DFT results

* Ba2Te2SeS3 [Amm2]: PET-MAD-S 1.6 (machine-learned potential) mean atomic volume 29.4 Å³ per atom
* Bi4SSeTe4 [Cm, no. 8]: r2SCAN+D3(BJ) mean atomic volume 32.2 Å³ per atom
* K2TaBr4I2 [I4/mmm, no. 139]: r2SCAN mean atomic volume 35.2 Å³ per atom
* Sn3Ge4 [C2/m, no. 12]: PBEsol mean atomic volume 27.7 Å³ per atom
* Sr2AuSb [Fm-3m, no. 225]: HSE06 mean atomic volume 30.8 Å³ per atom
* BaAuIn2Ge [Fmm2, no. 42]: PBEsol mean atomic volume 25.2 Å³ per atom
* AlInCu [Ima2, no. 46]: r2SCAN mean atomic volume 17.0 Å³ per atom
* Zr4Pt4SnGeSi2 [Pm, no. 6]: r2SCAN0 mean atomic volume 19.5 Å³ per atom
* Ag2V3S6Se [P-62m]: SevenNet-0 (machine-learned potential) mean atomic volume 17.5 Å³ per atom
* Ta4NbMo5 [P4/mmm, no. 123]: SevenNet-0 (machine-learned potential) mean atomic volume 16.9 Å³ per atom
* MgHg2Zn2Te5 [I-4m2, no. 119]: HSE06 mean atomic volume 32.4 Å³ per atom
* Cu2ZnSnSe4 [C2]: MACE-MPA-0 (machine-learned potential) mean atomic volume 24.0 Å³ per atom [observed: Cu2ZnSnSe4 (I-42m): volume 22.93 Å³/atom (diffraction)]
* ScBiO4 [Cmmm, no. 65]: HSE06 mean atomic volume 12.7 Å³ per atom
* FeCo2Ni5 [Cmmm]: PBEsol mean atomic volume 10.5 Å³ per atom
* Sc3CuCd3Si2 [P-62m]: r2SCAN mean atomic volume 18.6 Å³ per atom
* Zr4CoNiPt2 [Pm, no. 6]: r2SCAN mean atomic volume 17.8 Å³ per atom
* Cs2MgSi [Cmcm, no. 63]: PBEsol mean atomic volume 40.2 Å³ per atom
* TiMoPd [P4/nmm, no. 129]: r2SCAN-L mean atomic volume 15.7 Å³ per atom
* SmTl3 [Pm-3m, no. 221]: SevenNet-l3i5 (machine-learned potential) mean atomic volume 27.9 Å³ per atom [observed: volume 26.16 Å³/atom (diffraction)]
* GaAlInN3 [Cc, no. 9]: r2SCAN mean atomic volume 12.3 Å³ per atom
* LuCuC [P42/mmc, no. 131]: r2SCAN mean atomic volume 14.8 Å³ per atom
* Nb2WGe2 [P4/mbm]: LDA mean atomic volume 15.8 Å³ per atom
* CaZn2Si2 [I4/mmm, no. 139]: r2SCAN mean atomic volume 17.9 Å³ per atom
* In4Al4N2As3P3 [Cm]: PBEsol mean atomic volume 20.7 Å³ per atom